gadolinium tantalate [#13], Ir-on-Ta substitution, 1 out of 4
functional: HISS
remark: doubtful
calculated widest gap near the Fermi level: 2.354 eV

gadolinium niobate [#15], Cu-on-Nb substitution, 25% Cu-doped
functional: DFT (r2SCAN)
calculated widest gap near the Fermi level: 2.564 eV
calculated gap between filled and empty levels: 0.732 eV
measured: undoped GdNbO4 (monoclinic fergusonite, C2/c): band gap 4.93 eV (powder, UV-vis diffuse reflectance)

Cu4In3AlO8 [C2/m]
functional: hybrid DFT (HSE06)
calculated widest gap near the Fermi level: 1.939 eV
calculated gap between filled and empty levels: 1.939 eV

wolframite InTaO4 [P2/c], Y substituting for In, 1 in 4
functional: DFT (LDA)
calculated widest gap near the Fermi level: 3.608 eV
calculated gap between filled and empty levels: 3.608 eV

F7 I1 Pb4 [#63]
functional: DFT (LDA)
calculated widest gap near the Fermi level: 2.649 eV
calculated gap between filled and empty levels: 2.649 eV

Al1 As6 Ga3 In2 [#25]
functional: r²SCAN+rVV10
calculated widest gap near the Fermi level: 0.612 eV
calculated gap between filled and empty levels: 0.612 eV

Bi1 Sb1 Sc2 Te6 [#8]
functional: HSE06+D3(BJ)
calculated widest gap near the Fermi level: 1.188 eV
calculated gap between filled and empty levels: 1.188 eV

Bi1 F2 O2 Y1 [#115], neutral F vacancy, cell size N_atoms = 24
functional: hybrid DFT (HSE06)
calculated widest gap near the Fermi level: 1.229 eV
calculated gap between filled and empty levels: 0.732 eV
net spin moment of the cell: 1 μB
largest spin moment on one atom: 0.146 μB

SnGeSi2O8 [P2], V substituting for Sn, 1 in 4
functional: DD-RSH-CAM
calculated widest gap near the Fermi level: 5.598 eV
calculated gap between filled and empty levels: 5.598 eV
net spin moment of the cell: 1 μB
largest spin moment on one atom: 1.010 μB

orthorhombic barium metasilicate, Lu-on-Ba substitution, 12.5% Lu-doped
functional: DFT (r2SCAN)
calculated widest gap near the Fermi level: 4.627 eV
calculated gap between filled and empty levels: 0.000 eV

CaGe2O5 [Pbam], H substituting for O (site 1 of 4), 1 in 20
functional: r²SCAN0
calculated widest gap near the Fermi level: 3.189 eV
calculated gap between filled and empty levels: 2.481 eV
net spin moment of the cell: 1 μB
largest spin moment on one atom: 0.300 μB

Hf2 N2 Se1 [#71]
functional: hybrid DFT (HSE06)
calculated widest gap near the Fermi level: 2.927 eV
calculated gap between filled and empty levels: 2.927 eV